DFT results

Crystal, Space group, System, Functional, Remark, Result, measured
K2 Mg1 O4 Si1, Pca2_1, -, r2SCAN meta-GGA, -, mass density 2.78 g/cc; decomposition energy (negative if stable) -22 meV/atom; crystal binding energy relative to isolated atoms 5.10 eV atom⁻¹, -
HgZnSeS, R3m, -, "the study of doping limits (r²SCAN, against HSE06's band edges)", -, "upper limit of the Fermi level under n-type doping, measured down from the CBM -0.17 eV", -
Hf1 O4 Rb2, C2/c, -, r2SCAN meta-GGA, -, bulk modulus 45 GPa, -
Cu1 K2 Te4 V1, Fddd, -, r²SCAN+rVV10, -, mass density 4.47 g/cc; decomposition energy (negative if stable) 29 meV/atom; crystal binding energy relative to isolated atoms 3.29 eV atom⁻¹, -
Ge1 Hf1 Zr2(130) slab, P4_2/n, -, r2SCAN meta-GGA, -, E_surf 1.9 J/m2, -
Ge2 Mn1 Zr2(210) slab, P4/mbm, -, r2SCAN meta-GGA, -, vacuum work function 3.6 eV, -
ScTi5N3, Pmn21, -, r2SCAN meta-GGA, -, bulk modulus 199 GPa, -
O9 Ru2 Sr2, P-1, -, r2SCAN meta-GGA, the magnetic order is undecided, largest local moment 0.80 Bohr magnetons; magnetization 0.03 T; magnitude of the spin polarisation P at the Fermi energy 5 %; energetic preference for ferromagnetism over the lowest-lying alternative ordering -10 meV per magnetic atom, -
Y2Cu2O5, Pnma, -, r²SCAN+U, -, volume per atom 14 Å^3/atom, volume = 13.77 Å³/atom (diffraction)
Fe7Ge4, Cmcm, -, r2SCAN meta-GGA, -, formation energy of the most stable exchange antisite pair 0.71 eV, -
Co3 Ga4 Ni4 Zn1, P-3m1, -, r2SCAN meta-GGA, the magnetic order is undecided, largest local moment 2.10 Bohr magnetons; magnetization 0.00 T; magnitude of the spin polarisation P at the Fermi energy 0.00 %; energetic preference for ferromagnetism over the lowest-lying alternative ordering -1 meV per magnetic atom, -
BaSe, P63/mmc, -, HSE06 hybrid DFT, -, volume per atom 37 Å^3/atom, BaSe (Fm-3m): volume = 35.94 Å³/atom (diffraction)
As2 Sc5, Cmcm, -, DFT (PBEsol), -, magnetic moment 0.0 μB/atom, -
Ga2 Mo1, Fddd, -, HSE06 hybrid DFT, -, calculated electronic band gap 0.0 eV, -
Cu1 Ni1 Zn2(001) slab, Pmmn, spin polarisation off, r2SCAN meta-GGA, -, E_surf 1.3 J/m2, -
Ti2Ga2O, R-3m, (01-15) surface, r2SCAN meta-GGA, -, E_surf 0.9 J/m2, -